Calculated properties

When Ruddlesden-Popper barium orthostannate (001) (I4/mmm) (6.6 Å film) is calculated with GGA-PBEsol, the calculated band gap is 2.35 eV.
When the (10-10) surface of HfN (P63/mmc) (8.1 Å film) is calculated with GGA-PBEsol, the surface energy is 2.42 J/m².
We ran GGA-PBEsol on Ti2NP (R-3m) (remark: doubtful: the average over energy may be far from the value at the Fermi level itself, and can even change the other way) and found that its density of states within about 0.4 eV of the Fermi level is 0.448 states/eV per atom.
We ran DFT-LDA on a 2D form of BiSbSe3 (R3m) (2 layers) and found that its cleavage energy is 0.29 J/m².
We ran HSE06@PBE on ordered Cd0.5Zn0.5Te (11-20) (P3m1) (6.8 Å film) and found that its electron affinity is 3.37 eV.
When O substituting for N (next to 3 Ga and 3 Sc) in Sc3Ga2N5 (C2/m) (1 in 15) is calculated with SevenNet-l3i5 (machine-learned potential), the substitution energy is -2.80 eV.
We ran HSE06@PBE on MgSn3O4 (magnesium tin oxide) (Pmm2) and found that its calculated smallest direct gap is 2.496 eV.
When Mn5Fe3 (I4/mmm) is calculated with GGA-PBEsol (remark: doubtful), the density of states within about 0.4 eV of the Fermi level is 1.510 states/eV per atom.
We ran vdW-DF-cx on GeSiCSn (Pm) and found that its density of states within about 0.4 eV of the Fermi level is 0.094 states/eV per atom.
We ran GGA-PBE on HfGeO4 (I41/a) (remark: doubtful: it includes the strain energy of another functional's geometry) and found that its formation energy is -2.57 eV per atom.
We ran EAM (force field) on the (100) surface of TiW intermetallic (Cmmm) (7.8 Å film) and found that its surface energy is 2.25 J/m².
We ran GGA-PBE on ordered Na0.5Li0.5Ta0.5Nb0.5O3 (R3) and found that its hole mass (harmonic mean over directions) is 2.992 m_e and its energy of mixing from NaLiTa2O6 and NaLiNb2O6 in the R3 structure is 2.525 meV/atom.
When Cr2MoS6 (chromium molybdenum sulfide) (C2/m) is calculated with PBE+D3(BJ), the formation energy is -0.73 eV per atom.
We ran HSE on a slab cut parallel to the (010) plane of HfVO4 (hafnium vanadium oxide) (about 13 Å thick ({110} on the underlying tetragonal axes), with S for the outermost O) and found that its net magnetic moment is 0.17 μB per atom.
When the (11-20) surface of Na2PdC2 (P-3m1) (8.9 Å film) is calculated with r²SCAN, the calculated band gap is 0.83 eV. In the lab, bulk Na2PdC2 (P-3m1) shows a smallest direct gap of 2.09 eV (powder, diffuse reflectance).
We ran GGA-PBE on TaNb2B2 (tantalum niobium boride) (P4/mbm) and found that its formation energy is -0.67 eV per atom.
We ran PBE0+D3(BJ)-ATM on a sheet of GaS (R-3m) (3 layers) and found that its calculated band gap is 3.38 eV. When GaS (3-layer polytype, R-3m) is measured, the band gap is 2.55 eV (film, room-temperature photoluminescence).
We ran r²SCAN on the (110) surface of Ni2Au3Al3 (P4mm) (6.9 Å film) and found that its density of states within about 0.2 eV of the Fermi level is 0.447 states/eV per atom.
We ran GGA-PBEsol on Ga(Si) (site 2 of 2) in Si4Ge3C (R3m) (under +3% of biaxial strain in the (111) plane, 1 in 16) and found that its lattice constant a is 7.624 Å, its lattice constant c is 9.028 Å, its mean distance from the doped site to its nearest neighbour is 2.148 Å and its change in volume per atom is 0.506 %.
When the (100) surface of TiVO4 (titanium vanadium oxide) (P-42_1m) (6.9 Å film) is calculated with GGA-PBE, the surface energy is 0.57 J/m².
When Bi(Te) in ordered MgS0.5Te0.5 (Cm) (under +2.4% of biaxial strain in the (11-20) plane (on the ordered crystal's own axes), 1 in 8) is calculated with GGA-PBE, the lattice constant a is 7.654 Å, the lattice constant b is 4.184 Å, the lattice constant c is 7.187 Å, the mean distance from the doped site to its 4 nearest neighbours is 2.847 Å and the change in volume per atom is -1.008 %.
We ran SevenNet-l3i5 (machine-learned potential) on the (001) surface of CoFe intermetallic (Imma) (4.0 Å film) and found that its surface energy is 1.92 J/m².
We ran r²SCAN on the (010) surface of HfTiSi4 (Amm2) (5.4 Å film) (remark: doubtful: it includes the strain energy of another functional's geometry) and found that its surface energy is 2.17 J/m².
When thortveitite-type YDS (110) (16.1 Å film) is calculated with DFT-LDA, the ionization potential is 6.54 eV.
We ran GGA-PBE on neutral V(Ge) (site 4 of 4) in ordered Sn0.125Si0.375Ge0.5 (R3m) (32-atom cell) and found that its mean outward shift of the defect site's first shell of neighbours is -0.341 Å and its largest shift of a host atom is 0.409 Å.
When a neutral N vacancy (next to 6 Hf) in Hf6ZrInN8 (I4/mmm) (32-atom cell) is calculated with r²SCAN, the density of states within about 0.4 eV of the Fermi level is 0.298 states/eV per atom.
When ordered Sn0.25Si0.25Ge0.5 (11-20) (R3m) (4.1 Å film, hydrogen-capped) is calculated with r²SCAN, the ionization potential is 5.12 eV.
When ordered TiTa0.5Nb0.5Si4 (Pm) is calculated with r²SCAN, the density is 5.657 g/cm³, the mean distance to the nearest neighbour is 2.498 Å, the lattice constant a is 7.082 Å, the lattice constant b is 3.576 Å, the lattice constant c is 7.114 Å and the β of the conventional cell is 104.4 °.
We ran GGA-PBEsol on the (11-20) surface of GeSi3 (R3m) (7.8 Å film, hydrogen-capped) and found that its electron affinity is 3.55 eV.
We ran DFT-LDA on ordered SnS1.75Se0.25 (R3m) and found that its lattice constant a is 7.326 Å and its lattice constant c is 17.71 Å.
When the (001) surface of CoPdSi2 (cobalt palladium silicide) (P2_1) (4.6 Å film) is calculated with PET-OMat-S (machine-learned potential), the surface energy is 0.88 J/m².
When Ge4SnSiN8 (P1) is calculated with GGA-PBE, the mean electronic relative permittivity is 6.012.